crystal, space group, case, theory, remark, result, measured
ordered Hf0.25Zr0.75Se1.5Te0.5, "P3m1, #156", 4.5 GPa, r2SCAN+D3(BJ), -, computed band gap Eg 0.00 eV, -
Fe6ZnSi, "R-3m, #166", -, LDA, -, computed band gap Eg 0.00 eV, -
KO2Cl, Cmcm, -, SevenNet-0 (machine-learned potential), -, volume 19.4 Å^3/atom, "volume 18.07 Å³/atom (293 K, diffraction)"
Ruddlesden-Popper Ba2SnO4, -, +2% uniaxial strain parallel to [110], r2SCAN, -, energy at which optical absorption first reaches 10 per micrometre 4.519 eV; spectral reflectance at 589 nm 11.90 %; refractive index at a wavelength of 589 nm 2.054; extinction coefficient at 589 nm 0.000; refractive index at a wavelength of 193 nm 2.480; extinction coefficient at 193 nm 0.863, -
ZrTe5, Cmcm, -1.5% uniaxial strain along [001], r2SCAN+D3(BJ), -, volume 33.4 Å^3/atom, -
Hf3ZrS4Se4, P-3m1, -, HSE06+D3(BJ), -, computed band gap Eg 0.88 eV, -
FrRbNaSb, "P-3m1, #164", -, PBEsol, -, volume 43.4 Å^3/atom, -
Cd2Sn2PSb3, C2, -2.4% biaxial strain in the (001) plane, MACE-MPA-0+D3(BJ) (machine-learned potential), -, volume 31.1 Å^3/atom, -
TiBr2Cl, "Amm2, #38", +1% (100) biaxial strain, rev-vdW-DF2, doubtful: the gap is so narrow that the bands may be crossed or inverted, computed band gap Eg 0.12 eV, -
Ba2Pd6GaAs, "R-3m, #166", -, r2SCAN, -, volume 21.9 Å^3/atom, -
kotulskite (PdTe), "P6_3/mmc, #194", under +0.75% shear between [1-100] and [0001], optB88-vdW, -, computed band gap Eg 0.00 eV, "unstrained PdTe (P63/mmc): band gap 0 eV (a metal, no gap)"
W5Al2C3, R-3m, -4.5% biaxial strain in the (11-20) plane, PBEsol, -, "D(E) averaged from about 0.2 eV below to about 0.2 eV above EF 0.591 states/eV per atom; energy difference ΔE with respect to the unstrained lattice 70.43 meV/atom; average in-plane normal stress (+ tensile, − compressive) -18.37 GPa", -